Relaxed structures from a DFT study of C on Se's site in CdSe (P63mc)

They can include metastable forms and reference structures, such as a clean host or a free molecule. Learned potentials proposed many of the starting structures, and made any amorphous part.

A periodic cell (CCd24Se23, charge +2), relaxed in r2SCAN+rVV10 with forces of up to 0.27 eV/Å left:
48
Lattice="8.6326 0 -7.0431 -4.3163 7.476 -7.0431 4.3163 7.476 7.0431" pbc="T T T"
Cd 4.438 5.074 -10.499
Cd 1.704 8.366 -10.384
Se 4.569 9.018 -9.783
Se 4.27 4.978 -7.873
Se 1.95 8.558 -7.785
Cd 4.013 10.175 -7.255
Cd 2.061 6.056 -6.889
Cd 6.505 5.599 -6.798
Cd 8.665 2.376 -6.387
Se 4.4 9.857 -4.655
Se -1.987 6.092 -4.454
Cd -1.982 8.667 -4.534
Se 0.131 10.108 -4.396
Se 6.532 13.564 -4.404
Se 4.343 2.566 -4.349
Se 2.231 6.181 -4.288
Se 6.66 6.209 -4.314
Se 8.767 10.008 -4.252
C 8.972 2.738 -4.15
Cd 8.886 4.872 -3.579
Cd 2.249 8.716 -3.628
Cd 6.547 8.751 -3.594
Cd 4.364 12.273 -3.604
Cd 2.186 1.317 -3.387
Cd 4.467 5.059 -3.428
Cd 0.136 4.918 -3.342
Cd 10.939 8.812 -3.269
Se 2.176 8.673 -0.963
Se 4.328 12.324 -0.953
Se 8.607 5.163 -0.935
Se 6.48 8.743 -0.949
Se -0.04 12.456 -0.898
Se 4.323 5.079 -0.811
Se 2.092 1.234 -0.689
Se 0.118 4.774 -0.697
Se 10.905 8.811 -0.632
Cd 2.213 13.598 -0.102
Cd 4.263 2.611 -0.018
Cd 10.779 6.259 0.016
Cd 4.331 9.874 0.031
Cd 8.603 9.909 0.021
Cd 2.142 6.261 0.113
Cd 6.466 6.321 0.081
Cd 0.568 10.247 0.267
Se 6.629 6.311 2.718
Se 2.262 6.391 2.731
Se 4.385 9.977 2.671
Cd 4.419 5.136 3.499

A periodic cell (CCd24Se23, charge +2), relaxed in r2SCAN+rVV10 with forces of up to 0.22 eV/Å left:
48
Lattice="8.6326 0 -7.0431 -4.3163 7.476 -7.0431 4.3163 7.476 7.0431" pbc="T T T"
Cd 4.355 4.987 -10.491
Cd 1.953 8.52 -10.394
Se 4.828 9.178 -9.931
Se 4.244 4.96 -7.868
Se 2.046 8.603 -7.784
Cd 4.08 10.209 -7.291
Cd 6.491 5.629 -6.851
Cd 2.075 6.112 -6.871
Cd 8.675 2.445 -6.413
Se 4.419 9.953 -4.663
Se -2.031 5.804 -4.551
Cd -1.75 8.322 -4.479
Se 6.467 6.333 -4.381
Se 0.125 10.037 -4.382
Se 6.548 13.654 -4.4
Se 4.381 2.533 -4.321
Se 2.184 6.223 -4.266
C 8.789 2.91 -4.23
Se 8.766 9.934 -4.245
Cd 8.607 5.011 -3.581
Cd 2.316 8.765 -3.607
Cd 4.383 12.363 -3.599
Cd 6.495 8.823 -3.53
Cd 0.145 4.839 -3.361
Cd 4.389 5.035 -3.422
Cd 2.264 1.244 -3.32
Se 4.366 12.345 -0.951
Se 8.591 5.213 -0.923
Se 2.216 8.694 -0.942
Se 6.49 8.733 -0.9
Se -0.102 12.401 -0.904
Se 4.314 5.05 -0.798
Se 0.109 4.832 -0.726
Se 10.927 8.833 -0.65
Se 2.1 1.21 -0.609
Cd 2.172 13.539 -0.207
Cd 4.304 2.571 -0.008
Cd 10.781 6.295 0.017
Cd 8.624 9.901 0.047
Cd 2.156 6.277 0.115
Cd 6.436 6.308 0.126
Cd 4.359 9.904 0.065
Cd 0.551 10.216 0.285
Se 2.154 6.338 2.738
Se 4.46 9.883 2.7
Se 6.544 6.254 2.763
Cd 4.301 5.07 3.494
Cd 2.336 8.764 3.76

A periodic cell (CCd24Se23, charge +4), relaxed in r2SCAN+rVV10 with forces of up to 0.46 eV/Å left:
48
Lattice="8.6326 0 -7.0431 -4.3163 7.476 -7.0431 4.3163 7.476 7.0431" pbc="T T T"
Se 4.575 8.988 -10.469
Cd 4.254 4.933 -10.38
Se 2.3 8.635 -7.959
Se 4.228 4.97 -7.799
Cd 6.449 13.719 -6.997
Cd 6.491 5.668 -6.887
Cd 2.104 6.213 -6.86
Cd 3.905 10.325 -6.782
Cd -1.29 8.314 -4.694
C 8.79 2.796 -4.54
Se 0.382 10.146 -4.528
Se -2.17 5.984 -4.409
Se 6.492 6.217 -4.379
Se 6.503 13.625 -4.369
Se 4.164 2.618 -4.328
Se 2.139 6.256 -4.271
Se 4.461 9.919 -4.337
Se 8.76 9.955 -4.23
Cd 8.65 5.015 -3.589
Cd 0.073 4.856 -3.487
Cd 6.614 8.69 -3.481
Cd 5.822 0.948 -3.419
Cd 4.329 5.091 -3.397
Cd 2.311 8.719 -3.418
Cd 4.359 12.375 -3.401
Cd 2.128 1.237 -3.324
Cd 10.872 8.702 -3.248
Se 8.634 5.051 -0.943
Se 6.504 8.71 -0.87
Se -0.12 12.386 -0.888
Se 0.116 5.034 -0.844
Se 4.379 5.087 -0.797
Se 2.234 8.688 -0.816
Se 4.35 12.418 -0.786
Se 2.251 1.206 -0.582
Se 10.893 8.792 -0.604
Cd 4.51 2.593 -0.172
Cd 2.091 13.513 -0.09
Cd 0.118 2.601 0.104
Cd 6.527 6.301 0.123
Cd 4.395 9.922 0.087
Cd 8.602 9.917 0.063
Cd 2.234 6.255 0.153
Cd 0.523 10.206 0.299
Se 4.327 9.865 2.735
Se 2.186 6.248 2.767
Se 6.598 6.263 2.765
Cd 4.39 5.09 3.541

A periodic cell (CCd24Se23, charge +3, atomic moments summing to 0.6 μB), relaxed in r2SCAN+rVV10:
48
Lattice="8.6326 0 -7.0431 -4.3163 7.476 -7.0431 4.3163 7.476 7.0431" pbc="T T T"
Cd 1.604 8.44 -10.322
Se 6.402 8.752 -8.386
Se 4.22 4.988 -7.824
Se 2.222 8.651 -7.848
Cd 6.342 6.397 -7.21
Cd 8.441 9.887 -7.161
Cd 8.299 2.57 -7.127
Cd 4.455 9.927 -7.149
Cd 2.062 6.17 -6.893
Cd 0.542 10.288 -6.783
Se 6.404 6.35 -4.53
Se 4.287 9.992 -4.513
Se 8.535 9.971 -4.493
Se 6.499 13.695 -4.38
Se 4.285 2.626 -4.329
Se 2.134 6.283 -4.29
Se -2.202 6.099 -4.238
Se 0.134 10.119 -4.25
Cd -2.032 8.69 -4.096
Cd 10.678 8.786 -3.561
Cd 4.337 12.413 -3.55
Cd 4.349 5.137 -3.463
Cd 6.396 8.806 -3.503
Cd 2.249 8.752 -3.407
Cd 8.547 12.352 -3.389
Cd 0.057 5.039 -3.343
Cd 8.55 5.656 -3.312
Se 6.402 8.733 -0.86
Se 10.614 8.692 -0.88
Se 4.297 12.427 -0.897
Se 8.481 4.985 -0.831
Se 4.257 5.053 -0.843
Se 2.1 8.759 -0.791
Se -0.16 12.461 -0.781
Se -0.073 5.035 -0.709
Se 2.512 1.086 -0.642
Cd 10.629 6.224 0.05
Cd 8.511 9.988 0.05
Cd 2.113 6.282 0.067
Cd 6.379 6.303 0.113
Cd 4.274 9.95 0.072
Cd 2.096 13.046 0.283
C 1.519 1.611 0.716
Se 2.187 6.264 2.696
Se 4.223 10.063 2.74
Se 6.503 6.294 2.761
Cd 6.397 8.825 3.292
Cd 4.337 5.128 3.674

A periodic cell (CCd24Se23, charge -1, net moment 1 μB), relaxed in HSE06:
48
Lattice="8.6326 0 -7.0431 -4.3163 7.476 -7.0431 4.3163 7.476 7.0431" pbc="T T T"
Cd 6.252 9.031 -10.802
Cd 4.346 5.052 -10.602
Se 2.186 8.739 -8.078
Se 6.444 8.699 -8.041
Se 4.311 4.974 -7.934
Cd 6.497 6.226 -7.063
Cd 2.156 6.27 -7.101
Cd 0.031 9.933 -7.106
Cd 8.562 9.938 -7.079
Cd -2.149 6.215 -6.996
Cd 4.313 9.908 -7.026
Cd 6.449 13.676 -7.039
Cd 8.561 2.305 -6.596
Se 4.315 2.523 -4.398
C 8.692 2.518 -4.376
Se 2.133 6.249 -4.424
Se 6.576 6.181 -4.398
Se 0.033 9.983 -4.442
Se 4.347 9.978 -4.373
Se 8.652 10.002 -4.415
Se 6.521 13.854 -4.393
Se -2.12 6.343 -4.35
Cd 6.745 1.589 -3.795
Cd 4.342 5.049 -3.582
Cd 4.387 12.52 -3.554
Cd 2.165 1.266 -3.462
Cd 8.626 4.542 -3.504
Cd 2.163 8.732 -3.504
Cd 6.522 8.684 -3.547
Cd -0.018 4.989 -3.445
Se 8.61 4.94 -0.853
Se 4.282 4.981 -0.909
Se 2.122 8.665 -0.851
Se 6.448 8.701 -0.89
Se 10.788 8.705 -0.861
Se 4.312 12.445 -0.892
Se 0.003 12.451 -0.881
Se 2.107 1.245 -0.818
Se -0.027 4.803 -0.782
Cd 2.091 6.151 0.048
Cd 6.447 6.199 -0.013
Cd 4.285 9.946 -0.004
Cd 8.609 9.947 -0.005
Se 6.494 6.259 2.646
Se 2.078 6.153 2.699
Se 4.312 9.971 2.65
Cd 4.322 4.999 3.491
Cd 2.159 8.678 3.52

A periodic cell (CCd24Se23, charge -2), relaxed in HSE06:
48
Lattice="8.6326 0 -7.0431 -4.3163 7.476 -7.0431 4.3163 7.476 7.0431" pbc="T T T"
Cd 6.085 8.96 -10.704
Cd 4.34 5.031 -10.6
Se 2.133 8.719 -7.975
Se 6.441 8.698 -7.962
Se 4.306 4.961 -7.925
Cd 2.153 6.252 -7.067
Cd 8.573 9.947 -7.067
Cd 6.483 6.223 -7.029
Cd -2.184 6.259 -7.016
Cd -0.027 9.913 -7.03
Cd 4.287 9.942 -7.05
Cd 8.624 2.496 -6.538
Se 4.383 2.463 -4.373
C 8.648 2.5 -4.385
Se 2.181 6.233 -4.402
Se 6.557 6.197 -4.378
Se -2.135 6.312 -4.371
Se -0.047 9.943 -4.375
Se 4.334 9.975 -4.377
Se 8.661 9.985 -4.402
Se 6.492 13.782 -4.38
Cd 6.889 1.487 -3.68
Cd 8.669 4.529 -3.66
Cd 4.369 4.973 -3.558
Cd 2.203 1.276 -3.488
Cd -0.008 5.015 -3.497
Cd 2.137 8.745 -3.536
Cd 6.511 8.69 -3.542
Cd 4.364 12.496 -3.536
Se 2.077 1.273 -0.855
Se -0.026 4.901 -0.861
Se 4.286 4.963 -0.881
Se 8.626 4.958 -0.919
Se 2.134 8.697 -0.872
Se 6.467 8.704 -0.877
Se -0.015 12.455 -0.885
Se 4.291 12.454 -0.872
Se 10.841 8.74 -0.847
Cd 2.102 6.183 0.028
Cd 6.477 6.181 -0.023
Cd 10.744 6.232 0.008
Cd 4.296 9.949 0
Cd 8.654 9.929 0.025
Se 6.484 6.245 2.642
Se 4.334 9.982 2.644
Se 2.113 6.217 2.672
Cd 4.304 4.979 3.479
Cd 2.186 8.702 3.56

A periodic cell (CCd24Se23, charge -1, net moment 1 μB), relaxed in HSE06:
48
Lattice="8.6326 0 -7.0431 -4.3163 7.476 -7.0431 4.3163 7.476 7.0431" pbc="T T T"
Cd 6.055 8.773 -10.806
Cd 2.604 8.937 -10.524
Se 6.414 8.729 -8.053
Se 4.303 4.948 -7.94
Se 2.169 8.726 -7.887
Cd 2.16 6.219 -7.052
Cd 6.453 6.26 -7.092
Cd 8.565 9.938 -7.092
Cd 4.379 2.462 -6.991
Cd -0.013 9.952 -7.035
Cd 4.329 9.986 -7.011
Cd 8.784 2.53 -6.602
C 8.627 2.529 -4.397
Se -2.151 6.214 -4.397
Se 2.162 6.238 -4.394
Se 6.478 6.251 -4.43
Se -0.143 9.937 -4.384
Se 8.663 9.94 -4.416
Se 4.312 9.999 -4.357
Se 6.511 13.832 -4.388
Se 4.476 2.461 -4.34
Cd 8.504 4.627 -3.75
Cd 2.088 8.757 -3.55
Cd 8.61 12.449 -3.57
Cd 2.245 1.269 -3.52
Cd 0.018 4.975 -3.474
Cd 4.339 4.98 -3.546
Cd 6.494 8.728 -3.502
Cd 4.369 12.529 -3.536
Cd 10.828 8.692 -3.441
Se 8.635 4.96 -0.983
Se 2.134 1.245 -0.867
Se 4.293 4.985 -0.876
Se 2.138 8.717 -0.888
Se 4.311 12.445 -0.88
Se -0.025 12.453 -0.885
Se -0.01 4.94 -0.83
Se 6.506 8.715 -0.847
Se 10.926 8.781 -0.78
Cd 2.127 6.23 0.042
Cd 6.5 6.178 -0.03
Cd 10.744 6.246 -0.013
Cd 4.311 9.944 0
Cd 2.144 13.692 -0.002
Se 6.471 6.231 2.637
Se 2.066 6.19 2.692
Se 4.35 9.951 2.653
Cd 4.279 4.978 3.488

A periodic cell (CCd24Se23, charge +4), relaxed in HSE06 with forces of up to 0.16 eV/Å left:
48
Lattice="8.6326 0 -7.0431 -4.3163 7.476 -7.0431 4.3163 7.476 7.0431" pbc="T T T"
Cd 4.267 4.957 -10.452
Se 4.711 8.793 -10.071
Se 4.255 5.023 -7.855
Se 2.25 8.618 -7.907
Cd 4.28 2.513 -7.01
Cd 6.464 13.698 -6.976
Cd 2.1 6.175 -6.858
Cd 6.493 5.654 -6.843
Cd 3.878 10.305 -6.777
Cd -1.379 8.348 -4.774
Se -2.145 5.983 -4.471
Se 0.315 10.143 -4.497
Se 4.231 2.639 -4.354
Se 6.516 6.241 -4.357
Se 6.488 13.667 -4.356
Se 2.156 6.276 -4.276
Se 4.421 9.931 -4.331
Se 8.698 9.98 -4.289
C 8.923 2.811 -3.726
Cd 0.08 4.912 -3.5
Cd 8.665 5.051 -3.532
Cd 6.576 8.712 -3.469
Cd 5.874 0.994 -3.388
Cd 2.205 1.221 -3.44
Cd 4.34 5.116 -3.412
Cd 2.276 8.743 -3.422
Cd 10.804 8.714 -3.353
Cd 4.37 12.378 -3.408
Se 8.635 5.048 -0.884
Se 6.501 8.742 -0.852
Se -0.12 12.391 -0.913
Se 0.101 5.007 -0.841
Se 4.393 5.111 -0.815
Se 2.225 8.687 -0.815
Se 4.364 12.372 -0.795
Se 2.329 1.159 -0.651
Se 10.796 8.731 -0.71
Cd 0.105 2.452 -0.539
Cd 4.522 2.648 -0.124
Cd 2.108 13.467 -0.134
Cd 2.232 6.242 0.123
Cd 6.54 6.328 0.116
Cd 4.377 9.902 0.139
Cd 0.465 10.183 0.24
Se 2.165 6.28 2.72
Se 6.584 6.228 2.752
Se 4.349 9.89 2.794
Cd 4.337 5.121 3.509

A periodic cell (CCd24Se23, charge +2, net moment 2 μB), relaxed in HSE06 with forces of up to 0.14 eV/Å left:
48
Lattice="8.6326 0 -7.0431 -4.3163 7.476 -7.0431 4.3163 7.476 7.0431" pbc="T T T"
Cd 1.638 8.43 -10.339
Se 6.406 8.779 -8.327
Se 4.248 4.967 -7.872
Se 2.202 8.678 -7.863
Cd 6.352 6.39 -7.216
Cd 8.265 2.644 -7.076
Cd 8.498 9.907 -7.146
Cd 4.412 9.956 -7.134
Cd 2.103 6.185 -6.948
Cd 0.24 10.119 -6.93
Se 6.406 6.313 -4.52
Se 8.545 9.942 -4.471
Se 4.3 9.985 -4.492
Se 6.492 13.675 -4.394
Se 4.259 2.58 -4.307
Se -2.179 6.113 -4.324
Se 2.153 6.263 -4.325
Se 0.112 10.077 -4.336
Cd -2.117 8.722 -4.039
Cd 2.085 1.33 -3.474
Cd 2.208 8.746 -3.458
Cd 6.399 8.775 -3.493
Cd 10.713 8.794 -3.541
Cd 4.337 12.406 -3.511
Cd 8.604 12.372 -3.453
Cd 0.036 5.034 -3.42
Cd 4.339 5.1 -3.441
Cd 0.033 12.531 -3.409
Cd 8.573 5.648 -3.329
Se 6.401 8.702 -0.85
Se 10.613 8.72 -0.864
Se 4.344 12.378 -0.868
Se 4.3 5.046 -0.821
Se 8.533 5.02 -0.836
Se -0.067 5.075 -0.78
Se 2.118 8.737 -0.825
Se -0.089 12.457 -0.805
Se 2.395 1.087 -0.561
Cd 10.716 6.238 0.019
Cd 2.131 6.262 0.047
Cd 4.276 9.923 0.095
Cd 8.486 9.978 0.069
Cd 2.156 13.373 0.119
Cd 6.414 6.278 0.161
C 1.384 1.705 0.892
Se 2.203 6.274 2.686
Se 6.51 6.31 2.798
Se 4.275 10.02 2.755

A periodic cell (CCd24Se23, charge +2), relaxed in HSE06 with forces of up to 0.12 eV/Å left:
48
Lattice="8.6326 0 -7.0431 -4.3163 7.476 -7.0431 4.3163 7.476 7.0431" pbc="T T T"
Cd 1.608 8.427 -10.362
Se 6.406 8.813 -8.374
Se 4.256 4.977 -7.865
Se 2.227 8.678 -7.886
Cd 6.351 6.442 -7.234
Cd 8.484 9.936 -7.184
Cd 8.233 2.656 -7.11
Cd 4.434 9.967 -7.143
Cd 2.118 6.194 -6.944
Cd 0.391 10.141 -6.792
Se 6.401 6.286 -4.531
Se 8.532 9.938 -4.509
Se 4.31 9.982 -4.5
Se 6.497 13.675 -4.409
Se 4.196 2.55 -4.306
Se -2.182 6.099 -4.254
Se 2.17 6.248 -4.323
Se 0.147 10.055 -4.238
Cd -2.131 8.731 -4.122
Cd 10.696 8.782 -3.582
Cd 6.406 8.749 -3.511
Cd 4.317 12.415 -3.547
Cd 0.054 5.016 -3.416
Cd 4.346 5.055 -3.441
Cd 2.264 8.717 -3.425
Cd 8.58 12.339 -3.443
Cd 0.057 12.546 -3.408
Cd 2.029 1.325 -3.345
Cd 8.569 5.63 -3.33
Se 6.387 8.702 -0.874
Se 10.568 8.744 -0.915
Se 4.351 12.4 -0.891
Se 4.288 5.002 -0.811
Se 8.536 5.032 -0.827
Se -0.09 5.103 -0.793
Se 2.12 8.743 -0.803
Se -0.06 12.505 -0.8
Se 2.408 1.128 -0.523
Cd 2.124 6.253 0.041
Cd 10.723 6.279 0
Cd 6.397 6.284 0.141
Cd 4.286 9.936 0.085
Cd 8.461 9.986 0.07
Cd 2.197 13.27 0.233
C 1.324 1.714 0.84
Se 2.204 6.244 2.682
Se 4.265 10.013 2.742
Se 6.509 6.334 2.78

A periodic cell (CCd24Se23, charge +1, net moment 1 μB), relaxed in HSE06:
48
Lattice="8.6326 0 -7.0431 -4.3163 7.476 -7.0431 4.3163 7.476 7.0431" pbc="T T T"
Cd 4.355 5.024 -10.604
Cd 2.667 8.958 -10.453
C 4.795 9.731 -10.429
Se 5.693 9.146 -8.854
Se 4.22 4.97 -7.936
Se 2.046 8.713 -7.863
Cd 4.269 2.504 -6.955
Cd 2.086 6.262 -6.99
Cd 4.131 10.057 -6.949
Cd 6.403 13.694 -6.892
Cd 6.384 5.73 -6.825
Cd -2.37 8.835 -4.739
Se -2.13 6.176 -4.528
Se 2.25 6.218 -4.366
Se 0.049 9.961 -4.388
Se 4.402 9.956 -4.351
Se 8.645 9.957 -4.391
Se 4.583 2.47 -4.326
Se 6.676 6.095 -4.294
Se 6.561 13.879 -4.291
Cd 0.036 5.012 -3.658
Cd 2.384 1.27 -3.482
Cd 4.408 4.972 -3.502
Cd 6.519 8.635 -3.496
Cd 10.768 8.599 -3.548
Cd 2.205 8.729 -3.541
Cd 4.442 12.483 -3.525
Cd 8.706 4.475 -3.312
Se -0.037 5.059 -0.963
Se 4.276 5.088 -0.855
Se 2.151 8.679 -0.862
Se 10.699 8.686 -0.883
Se 4.324 12.393 -0.872
Se -0.132 12.486 -0.932
Cd -0.046 2.488 -0.765
Se 6.457 8.756 -0.844
Se 2.203 1.243 -0.725
Se 8.532 5.092 -0.719
Cd 2.114 13.555 -0.116
Cd 4.407 2.659 0.051
Cd 2.107 6.207 0.108
Cd 6.398 6.316 0.13
Cd 4.303 9.934 0.085
Cd 0.301 10.184 0.09
Se 2.039 6.087 2.712
Se 6.519 6.243 2.768
Se 4.389 9.888 2.769
Cd 4.302 4.978 3.442

A periodic cell (CCd24Se23, charge +4), relaxed in DD-RSH-CAM with forces of up to 0.26 eV/Å left:
48
Lattice="8.6326 0 -7.0431 -4.3163 7.476 -7.0431 4.3163 7.476 7.0431" pbc="T T T"
Cd 4.265 4.953 -10.457
Se 4.716 8.775 -10.069
Se 4.254 5.029 -7.859
Se 2.258 8.615 -7.915
Cd 4.277 2.521 -7.006
Cd 6.462 13.697 -6.98
Cd 6.493 5.674 -6.855
Cd 2.099 6.177 -6.86
Cd 3.893 10.294 -6.781
Cd -1.399 8.363 -4.789
Se -2.152 5.989 -4.468
Se 0.318 10.145 -4.5
Se 4.23 2.648 -4.351
Se 6.51 6.24 -4.363
Se 6.488 13.665 -4.361
Se 2.146 6.282 -4.277
Se 4.43 9.924 -4.332
Se 8.693 9.973 -4.29
C 8.935 2.791 -3.721
Cd 0.072 4.916 -3.5
Cd 8.664 5.061 -3.533
Cd 6.577 8.704 -3.46
Cd 5.885 1 -3.399
Cd 2.21 1.221 -3.433
Cd 4.33 5.124 -3.414
Cd 2.278 8.747 -3.42
Cd 4.377 12.372 -3.405
Cd 10.797 8.708 -3.347
Se 8.636 5.043 -0.889
Se -0.128 12.384 -0.919
Se 0.104 5.014 -0.84
Se 4.397 5.117 -0.816
Se 2.224 8.691 -0.813
Se 6.5 8.743 -0.844
Se 4.362 12.369 -0.789
Se 10.794 8.735 -0.701
Se 2.333 1.157 -0.64
Cd 0.105 2.456 -0.541
Cd 4.53 2.651 -0.13
Cd 2.101 13.46 -0.133
Cd 2.236 6.246 0.119
Cd 6.545 6.328 0.121
Cd 4.376 9.902 0.152
Cd 0.442 10.17 0.234
Se 2.168 6.276 2.718
Se 6.593 6.229 2.758
Se 4.347 9.886 2.811
Cd 4.343 5.117 3.505

A periodic cell (CCd24Se23, charge +3, net moment 1 μB), relaxed in DD-RSH-CAM with forces of up to 0.13 eV/Å left:
48
Lattice="8.6326 0 -7.0431 -4.3163 7.476 -7.0431 4.3163 7.476 7.0431" pbc="T T T"
Cd 4.31 4.984 -10.463
Cd 1.753 8.463 -10.459
Se 4.757 9.217 -10.242
Se 4.248 4.982 -7.853
Se 2.167 8.611 -7.884
Cd 4.29 2.467 -6.97
Cd 6.487 5.707 -6.889
Cd 2.102 6.159 -6.867
Cd 3.921 10.253 -6.923
Cd 8.682 2.573 -6.783
Cd -1.567 8.318 -4.647
C 8.808 2.9 -4.459
Se -2.08 5.862 -4.487
Se 6.483 6.252 -4.38
Se 4.421 9.909 -4.428
Se 0.23 10.066 -4.446
Se 6.502 13.616 -4.39
Se 4.272 2.564 -4.304
Se 2.177 6.227 -4.273
Se 8.738 9.953 -4.244
Cd 8.663 5.059 -3.579
Cd 2.278 8.717 -3.48
Cd 6.568 8.719 -3.489
Cd 4.367 12.355 -3.47
Cd 0.129 4.833 -3.442
Cd 4.358 5.055 -3.399
Cd 2.199 1.222 -3.319
Cd 10.893 8.749 -3.277
Se 8.627 5.068 -0.926
Se 2.225 8.702 -0.854
Se 6.51 8.719 -0.865
Se -0.111 12.385 -0.9
Se 0.107 4.988 -0.81
Se 4.369 5.071 -0.786
Se 4.364 12.374 -0.848
Se 2.179 1.204 -0.564
Se 10.871 8.794 -0.641
Cd 4.423 2.585 -0.078
Cd 2.126 13.504 -0.143
Cd 10.775 6.256 0.03
Cd 2.216 6.273 0.132
Cd 6.518 6.301 0.126
Cd 4.389 9.909 0.095
Cd 0.489 10.188 0.283
Se 2.196 6.306 2.748
Se 4.4 9.855 2.74
Se 6.573 6.239 2.77
Cd 4.346 5.062 3.513

A periodic cell (CCd24Se23, charge +2), relaxed in DD-RSH-CAM with forces of up to 0.12 eV/Å left:
48
Lattice="8.6326 0 -7.0431 -4.3163 7.476 -7.0431 4.3163 7.476 7.0431" pbc="T T T"
Cd 1.607 8.453 -10.359
Se 6.428 8.779 -8.394
Se 4.223 4.979 -7.852
Se 2.259 8.661 -7.893
Cd 6.362 6.397 -7.248
Cd 8.489 9.941 -7.219
Cd 8.198 2.491 -7.143
Cd 4.471 9.94 -7.148
Cd 2.077 6.194 -6.92
Cd 0.48 10.17 -6.783
Se 6.416 6.322 -4.538
Se 4.308 10.001 -4.506
Se 8.539 9.984 -4.534
Se 6.491 13.695 -4.404
Se 4.199 2.572 -4.301
Se 2.159 6.252 -4.299
Se -2.173 6.128 -4.241
Cd -2.085 8.775 -4.156
Se 0.192 10.094 -4.235
Cd 10.693 8.796 -3.632
Cd 4.369 5.081 -3.453
Cd 6.42 8.792 -3.532
Cd 4.314 12.43 -3.539
Cd 0.047 5.016 -3.377
Cd 2.281 8.718 -3.399
Cd 8.584 12.375 -3.428
Cd 2.045 1.349 -3.274
Cd 8.575 5.635 -3.331
Se 10.49 8.694 -0.956
Se 6.375 8.715 -0.895
Se 4.309 12.405 -0.876
Se -0.104 4.988 -0.751
Se 4.281 5.001 -0.82
Se 8.483 4.997 -0.839
Se 2.122 8.712 -0.778
Se -0.104 12.52 -0.81
Se 2.508 1.177 -0.517
Cd 2.087 6.202 0.038
Cd 10.648 6.249 0.01
Cd 6.368 6.306 0.134
Cd 4.284 9.932 0.099
Cd 8.438 9.99 0.084
Cd 2.137 13.22 0.261
C 1.363 1.687 0.81
Se 2.207 6.246 2.677
Se 6.53 6.383 2.771
Se 4.286 10.014 2.758
Cd 4.405 5.113 3.624

A periodic cell (CCd24Se23, charge +1, net moment 3 μB), relaxed in DD-RSH-CAM:
48
Lattice="8.6326 0 -7.0431 -4.3163 7.476 -7.0431 4.3163 7.476 7.0431" pbc="T T T"
Cd 6.436 8.75 -10.616
Se 2.198 8.73 -7.972
Se 6.417 8.745 -7.981
Se 4.285 4.966 -7.927
Cd 2.143 6.233 -7.052
Cd 6.433 6.244 -7.112
Cd 8.606 9.947 -7.053
Cd 6.466 13.659 -7.099
Cd 8.628 2.476 -6.981
Cd 4.302 9.96 -6.955
Se 4.372 2.512 -4.367
C 8.638 2.489 -4.413
Se 6.486 6.197 -4.448
Se -2.183 6.25 -4.359
Se 2.118 6.25 -4.397
Se 8.647 9.918 -4.399
Se -0.049 9.992 -4.44
Se 6.53 13.751 -4.436
Se 4.312 9.984 -4.339
Cd 6.548 1.275 -3.561
Cd 8.618 4.965 -3.564
Cd 2.178 1.263 -3.477
Cd -0.001 4.972 -3.473
Cd 4.295 5.026 -3.54
Cd 2.112 8.736 -3.509
Cd 6.485 8.693 -3.514
Cd 10.812 8.7 -3.477
Cd 8.62 12.407 -3.526
Cd 0.068 12.472 -3.524
Cd 4.366 12.505 -3.507
Se 8.616 4.93 -0.932
Se 4.314 4.997 -0.893
Se 2.137 8.715 -0.866
Se 6.463 8.709 -0.871
Se 0.015 12.439 -0.882
Se 4.313 12.449 -0.867
Se 2.141 1.24 -0.801
Se -0.007 4.956 -0.799
Se 10.795 8.723 -0.805
Cd 4.343 2.503 -0.055
Cd 2.172 6.235 0.019
Cd 6.48 6.22 -0.014
Cd 4.301 9.954 0.011
Cd 8.598 9.96 0.023
Cd 2.16 13.671 0.032
Se 6.521 6.259 2.639
Se 2.168 6.184 2.671
Se 4.329 9.96 2.675

A periodic cell (CCd24Se23, net moment 2 μB), relaxed in DD-RSH-CAM:
48
Lattice="8.6326 0 -7.0431 -4.3163 7.476 -7.0431 4.3163 7.476 7.0431" pbc="T T T"
Cd 6.261 8.812 -10.867
Se 6.423 8.722 -8.112
Se 4.305 4.968 -7.948
Se 2.221 8.742 -7.949
Cd 2.162 6.232 -7.062
Cd 6.464 6.255 -7.112
Cd 8.564 9.924 -7.1
Cd 4.348 2.486 -7.026
Cd 4.37 9.961 -6.981
Cd 8.755 2.364 -6.737
Se 4.368 2.539 -4.37
C 8.655 2.545 -4.384
Se -2.143 6.227 -4.378
Se 6.483 6.236 -4.441
Se 2.092 6.255 -4.399
Se 8.644 9.949 -4.424
Se -0.049 9.982 -4.427
Se 6.533 13.88 -4.399
Se 4.329 10.003 -4.346
Cd 8.46 4.676 -3.554
Cd 4.29 5.066 -3.552
Cd 8.614 12.458 -3.565
Cd 2.192 1.261 -3.501
Cd 6.665 1.5 -3.548
Cd 6.499 8.713 -3.498
Cd 10.787 8.663 -3.479
Cd 2.121 8.751 -3.512
Cd 4.386 12.547 -3.545
Cd -0.004 4.939 -3.422
Se 4.29 5.008 -0.891
Se 8.621 4.957 -0.893
Se 2.135 8.687 -0.858
Se 6.497 8.712 -0.85
Se -0.009 12.444 -0.873
Se 4.34 12.43 -0.893
Se 2.204 1.202 -0.84
Se -0.011 4.857 -0.755
Se 10.875 8.755 -0.801
Cd 4.368 2.507 -0.038
Cd 6.469 6.207 0.002
Cd 10.772 6.231 -0.018
Cd 4.308 9.938 0.005
Cd 2.18 13.636 0.014
Cd 2.119 6.202 0.073
Se 2.03 6.132 2.726
Se 6.478 6.242 2.658
Se 4.315 9.936 2.667
Cd 4.29 5.001 3.513
